| Compound | Space group | System | Theory | Result | observed |
|---|---|---|---|---|---|
| rhombohedral IGZO (InGaZnO₄) | R3m, no. 160 | at 5 GPa | LDA | calculated min. direct gap 1.398 eV | InGaZnO4 (R-3m) at ambient pressure: band gap 3.27 eV (powder, optical gap) |
| cubic SnSr₂ | Fm-3m, no. 225 | - | PBE0 | calculated min. direct gap 1.528 eV | - |
| Na3H2F | P-3m1 | - | HSE06 | calculated min. direct gap 5.930 eV | - |
| rhombohedral ordered Mg₀.₂Zn₀.₈S₀.₂Se₀.₈ | R3m, no. 160 | at 3 GPa | HSE06 | calculated min. direct gap 2.757 eV | - |
| tetragonal Ba₂O₅Sc₂ | P4/mmm, no. 123 | on the lattice of Ba2In2O5 | optB88-vdW | calculated min. direct gap 1.556 eV | - |
| wurtzite MgTe | P63mc | +3% biaxial strain in the (0001) plane | HSE06 | calculated min. direct gap 2.938 eV; E(ε) − E(0) 11.69 meV per atom; avg. in-plane stress (+ = tension) 1.838 GPa | unstrained MgTe (β, wurtzite, P63mc): band gap 3.49 eV (direct) |
| trigonal BeHg₃Mg₂Te₆ | P3m1, no. 156 | - | HSE06 | calculated min. direct gap 0.745 eV | - |
| rhombohedral AuBiS₂ | R-3m, no. 166 | +1.5% biaxial strain in the (0001) plane, other dimensions held | HSE06 | calculated min. direct gap 2.216 eV; E(ε) − E(0) 3.589 meV per atom; avg. in-plane stress (+ = tension) 1.296 GPa | - |